{"formula": "hexagonal YGe2", "sg": "#191", "xc": "PBEsol", "atomic volume [Å³/atom]": 20.9}
{"formula": "orthorhombic CoRhNi2Cu2", "sg": "#25", "case": "superlattice with a 1 + 1 repeat", "xc": "PET-OMat-S (machine-learned potential)", "atomic volume [Å³/atom]": 11.8}
{"formula": "AlGaAsSb", "sg": "Pm", "case": "2 + 2 superlattice", "xc": "PET-OMat-S (machine-learned potential)", "atomic volume [Å³/atom]": 26.9}
{"formula": "tetragonal Zn4S2TeSe", "sg": "#115", "case": "superlattice with a 1 + 1 repeat", "xc": "Stillinger-Weber (force field)", "atomic volume [Å³/atom]": 23.0}
{"formula": "hexagonal MgScAu6", "sg": "#187", "case": "superlattice with a 1 + 1 repeat", "xc": "MACE-MPA-0 (machine-learned potential)", "atomic volume [Å³/atom]": 18.2}
{"formula": "In2B2N2SbAs", "sg": "R3m", "case": "1 + 1 superlattice", "xc": "PBEsol", "atomic volume [Å³/atom]": 15.9}
{"formula": "tetragonal SrCaCo2O4", "sg": "#123", "case": "superlattice with a 2 + 2 repeat", "xc": "PET-OMat-S (machine-learned potential)", "atomic volume [Å³/atom]": 13.1}
{"formula": "HfZrTi2N2", "sg": "Pm", "case": "1 + 1 superlattice", "xc": "PBE", "atomic volume [Å³/atom]": 14.2}
{"formula": "orthorhombic thallium lead triiodide", "sg": "#63", "measured": "volume 40.81 Å³/atom (diffraction)", "xc": "LDA", "atomic volume [Å³/atom]": 38.1}
{"formula": "orthorhombic TiVGe2", "sg": "#71", "xc": "r²SCAN", "atomic volume [Å³/atom]": 15.1}
{"formula": "trigonal MnFeNi2Ge2", "sg": "#164", "case": "superlattice with a 1 + 1 repeat", "xc": "PBE", "atomic volume [Å³/atom]": 12.4}
{"formula": "monoclinic ZrHfTiPdSi4", "sg": "#6", "case": "superlattice with a 2 + 2 repeat", "xc": "PBEsol", "atomic volume [Å³/atom]": 15.9}
{"formula": "orthorhombic Mo2Ni2Cu2AlIr", "sg": "#47", "case": "superlattice with a 1 + 1 repeat", "xc": "PET-OMat-S (machine-learned potential)", "atomic volume [Å³/atom]": 13.2}
{"formula": "BaSrHfZrO6", "sg": "P4/mmm", "case": "2 + 2 superlattice", "xc": "SevenNet-l3i5 (machine-learned potential)", "atomic volume [Å³/atom]": 14.8}
{"formula": "monoclinic BaNi2As2", "sg": "#12", "xc": "PBEsol", "atomic volume [Å³/atom]": 19.5}
{"formula": "monoclinic HfZrCN", "sg": "#12", "case": "superlattice with a 1 + 1 repeat", "xc": "WC", "atomic volume [Å³/atom]": 12.2}
{"formula": "GeSiAs2O", "sg": "Cc", "xc": "MACE-MPA-0 (machine-learned potential)", "atomic volume [Å³/atom]": 21.8}
{"formula": "face-centered cubic palladium", "measured": "volume 14.75 Å³/atom (diffraction)", "xc": "PBE", "atomic volume [Å³/atom]": 15.3}
{"formula": "orthorhombic ZrGeSi", "sg": "#43", "xc": "PET-MAD-S 1.6 (machine-learned potential)", "atomic volume [Å³/atom]": 17.5}
{"formula": "orthorhombic TaNbAsP", "sg": "#31", "case": "superlattice with a 2 + 2 repeat", "xc": "PET-OMat-S (machine-learned potential)", "atomic volume [Å³/atom]": 16.9}
{"formula": "Ta2Ti2Si3Ge", "sg": "Pmmm", "case": "1 + 1 superlattice", "xc": "PET-MAD-S 1.6 (machine-learned potential)", "atomic volume [Å³/atom]": 15.4}
{"formula": "Hg2PbGeO6", "sg": "R-3", "case": "1 + 1 superlattice", "xc": "PBEsol", "atomic volume [Å³/atom]": 12.3}
{"formula": "monoclinic ordered SnTe0.5S1.5", "sg": "#5", "xc": "PBEsol", "atomic volume [Å³/atom]": 30.2}
{"formula": "trigonal In3As2Sb", "sg": "#156", "xc": "PBEsol", "atomic volume [Å³/atom]": 30.3}